Calculated properties

LaAlTiO5 [C2/c, No. 15] (lattice parameters set to LaAlSiO5 values) was studied in DD-r2SCANH, where its computed E_g^dir equals 6.183 eV and its 50th-percentile optical transition energy equals 11.38 eV.
Within r2SCAN, CrRh3 [Pm-3m, No. 221] ((001) biaxial strain, ε = +2%) (remark: doubtful) is found to have an average volume per atom of 14.1 Å³ per atom.
Experimentally, C8H7IO2Ru (P-1) has a volume of 13.41 Å³/atom (298 K, diffraction). C8H7IO2Ru [P-1, No. 2] was studied in r2SCAN+rVV10, where its average volume per atom equals 12.4 Å³ per atom.
VCo [P4/nmm, No. 129] was studied in RPA@PBEsol (remark: doubtful: it includes the strain energy of another functional's geometry), where its E_f equals -0.11 eV per atom.
Within HSE06, EuCo4P3 [P4/mmm] (on the lattice of EuCu4P3) is found to have a magnetization M of 1.67 μB per atom.
Within r2SCAN, SrZrO3 [Cmcm, No. 63] is found to have an electron effective mass m* of 0.62 m0.
NaBaVF6 [P312, No. 149] ((0001) biaxial strain, ε = -1%) was studied in sX-LDA, where its computed electronic band gap equals 5.18 eV.
Within PBEsol, K2CuCoH6 [P-3m1, No. 164] is found to have a lowest optical-branch frequency at the BZ center (negative for an imaginary mode) of 78.91 cm^-1.
Within r2SCAN, Pb2SiGe2 [Cm, No. 8] is found to have a shortest Ge nearest-neighbour distance of 2.399 angstrom and a maximum distance from Ge to its first-shell neighbors of 2.785 angstrom.
Within MACE-MPA-0 (machine-learned potential), CsRbH2Cl4 [I422, No. 97] is found to have a G_VRH of 3.34 GPa, a VRH-averaged elastic modulus E of 9.27 GPa, an elastic stiffness constant C11 of 17.44 GPa, an elastic stiffness constant C12 of 15.52 GPa, an elastic stiffness constant C13 of 10.01 GPa and an elastic stiffness constant C33 of 20.33 GPa.
Ta5W3 [Im-3m] was studied in rev-vdW-DF2, where its E_f equals -0.06 eV per atom.
HfCdMg2 [P4/mmm, No. 123] was studied in vdW-DF, where its average volume per atom equals 21.8 Å³ per atom.
C8H6CrSe4 [P-1, No. 2] was studied in r2SCAN+rVV10, where its average volume per atom equals 15.9 Å³ per atom.
Within r2SCAN+D3(BJ), C4H10N4O2 [P21/c, No. 14] ([010], [001] shear strain component = +5.4%) is found to have a strain-induced change in total energy of 0.690 meV/atom and a shearing stress of 0.547 GPa.
Within rev-vdW-DF2, SnCl2O3S2 [P3121, No. 152] is found to have an average volume per atom of 20.0 Å³ per atom.
NaScAg2Cl6 [R3, No. 146] (at 6 GPa) was studied in HSE06 (remark: doubtful), where its electron effective mass m* equals 2.43 m0.